DFT results

Within r2SCAN, ordered KTa₀.₅Nb₀.₅O₃ (Fm3̄m) is found to have a B_0 of 202 GPa.
Within GFN1-xTB (tight binding), NaMo₆Se₈ (R3̄) ((0001) in-plane biaxial strain of +1.2%) is found to have an electronic DOS in a window of about ±0.4 eV centered on the Fermi energy of 0.965 states/eV per atom, a strain energy of 2.355 meV atom⁻¹ and a mean biaxial stress (tension positive) of 1.129 GPa.
Within EAM (force field), NiTa2 (Fm-3m) is found to have a volume per atom of 16.7 Å³ per atom. Experiment gives NiTa2 (I4/mcm) a volume of 15.69 Å³/atom (diffraction).
Within MACE-MPA-0 (machine-learned potential), barium aluminum tantalate (Ba₂AlTaO₆) (P4/mmm) is found to have a min. optical phonon freq. at Γ (imag. as negative) of 57.03 1/cm.
Within PBEsol, Ga₅AlAs₆ (Pm) is found to have a directionally averaged hole effective mass (harmonic mean) of 0.092 m_0.
gamma-germanium nitride was studied in LDA, where its calculated VBM–CBM gap equals 1.97 eV.
WN (P63mc) was studied in PET-OMAD-S (machine-learned potential), where its volume per atom equals 11.5 Å³ per atom. As measured, WN (P-6m2) has a volume of 10.23 Å³/atom (diffraction).
FePb₂ (P4₂/mnm) was studied in PBEsol, where its D_calc equals 11.05 g/cc, its ⟨d_NN⟩ equals 2.573 Å, its a-axis lattice constant equals 6.464 Å, its c-axis lattice parameter equals 3.384 Å and its mean bond length between the Pb site and its 3 nearest neighbours equals 2.603 Å.
Within PBEsol, MnMoPAs (P3m1) (remark: not the ground state) is found to have a magnetic moment of 0.44 μ_B/atom.
Sn₂ZnSe₃ (P3̄m1) was studied in PET-OMAD-S (machine-learned potential), where its B_0 equals 58 GPa.
Within PBE, Sr₂SnPbO₆ (P4/mmm) (P = 2 GPa) (remark: doubtful) is found to have an electronic DOS in a window of about ±0.2 eV centered on the Fermi energy of 0.031 states/eV per atom.
HfZrTiSiO₈ (I4̄m2) ((110) in-plane biaxial strain of +1%) was studied in r2SCAN, where its calculated VBM–CBM gap equals 4.08 eV.
ordered Zr₀.₅Ti₀.₅TaSi₂ (Pmm2) was studied in PET-OMAD-S (machine-learned potential) (remark: doubtful: it relaxed to a cell whose proportions differ from the given one's by over 8%), where its Voigt–Reuss–Hill shear modulus equals 62.53 GPa, its modulus of elasticity (Hill average) equals 164.6 GPa, its Poisson's ratio (Voigt–Reuss–Hill average) equals 0.316, its longitudinal sound speed in the polycrystalline material equals 5.388 km/s, its transverse acoustic velocity v_T in polycrystalline form equals 2.796 km/s and its elastic Debye temperature θ_D equals 370.4 K.
Within HSE06@PBE, ordered Ba₀.₅Sr₀.₅O (R3̄m) ([0001], [112̄0] shear strain component = +1.5%) is found to have a calculated VBM–CBM gap of 3.97 eV.
Within HSE06@PBE, SnGeO2 (P4/nmm) (+4.5% biaxial strain in the (001) plane, other dimensions held) is found to have a calculated lowest direct band-gap energy E_dir of 2.496 eV.
Within PET-OMat-S (machine-learned potential), ordered PtTiGe₀.₅Si₁.₅ (Pm) is found to have a volume per atom of 15.8 Å³ per atom.
Within PBEsol, a sheet of Sb2Se2Te (+1.5% biaxial strain in its plane) is found to have a calculated VBM–CBM gap of 0.53 eV.
ZrVN₂ (R3̄m) (P = 2 GPa) was studied in PBEsol, where its volume per atom equals 10.0 Å³ per atom.
ZnZrSb₂ (R3m) (constrained to the ZnTiSb₂ lattice) was studied in PBE (remark: doubtful: the gap is so narrow that the bands may be inverted), where its electron effective mass equals 0.83 m_0.
bismuth arsenate (BiAsO₄) (Cmmm) was studied in SevenNet-l3i5 (machine-learned potential), where its volume per atom equals 13.2 Å³ per atom. When BiAsO4 (P21/c) is measured, the volume is 13.35 Å³/atom (diffraction).
Within PBE, ordered HgS₀.₂₅Se₀.₅Te₀.₂₅ (Cm) (remark: doubtful: the gap is so narrow that the bands may be crossed or inverted) is found to have a calculated VBM–CBM gap of 0.12 eV.
Within PBE, LaFeAl₂O₆ (R32) (constrained to the LaLuAl₂O₆ lattice) is found to have a magnetic moment of 0.50 μ_B/atom.
ordered Ga₀.₅Al₀.₅N (P3m1) was studied in WC, where its directionally averaged hole effective mass (harmonic mean) equals 0.656 m_0.
Within rSCAN, Al4TeSe2S (P3m1) (on the lattice of Ga4TeSe2S) is found to have a calculated VBM–CBM gap of 1.14 eV.
TaWTiN3 (Cm) (+1% uniaxial strain along [010]) was studied in CHGNet 0.3.0 (machine-learned potential), where its strain energy equals 0.631 meV atom⁻¹ and its σ_uniaxial (tensile > 0) equals 1.879 GPa.
Within PBEsol, lanthanum dititanate (La₂Ti₂O₇) (Cmc2₁) ((001) in-plane biaxial strain of +1%) is found to have an electron effective mass of 1.31 m_0.
Within PBEsol, In2SbAs (P-4m2) is found to have an elastic tensor component C44 of 29.33 GPa, a Poisson's ratio (Voigt–Reuss–Hill average) of 0.300, an empirically predicted hardness H_V of 3.385 GPa, a longitudinal sound speed in the polycrystalline material of 3.726 km/s, a transverse acoustic velocity v_T in polycrystalline form of 1.993 km/s and an elastic Debye temperature θ_D of 210.2 K.
Within HSE06@PBE, ordered Ge₀.₅Si₀.₅O₂ (Cmmm) (constrained to the HfSiO₄ lattice) is found to have a calculated lowest direct band-gap energy E_dir of 2.460 eV.
Within LAK, NiCu (Fdd2) (remark: doubtful: it includes the strain energy of another functional's geometry) is found to have a formation energy per atom of 0.12 eV per atom.
Within PET-OMAD-S+D3(BJ) (machine-learned potential), ordered AlSe₀.₇₅S₀.₂₅ (P3m1) is found to have a Voigt–Reuss–Hill shear modulus of 12.96 GPa, a modulus of elasticity (Hill average) of 34.94 GPa, an elastic tensor component C11 of 91.82 GPa, an elastic tensor component C12 of 31.39 GPa, an elastic tensor component C13 of 16.92 GPa and an elastic tensor component C33 of 50.17 GPa.
Ti2GeO (Cmmm) was studied in PBE, where its electronic DOS in a window of about ±0.2 eV centered on the Fermi energy equals 0.359 states/eV per atom and its average Fermi velocity equals 3.596 10⁵ m/s.
ZnSnO2 (P4/nmm) (at 16 GPa) was studied in r2SCAN+rVV10, where its calculated lowest direct band-gap energy E_dir equals 1.003 eV.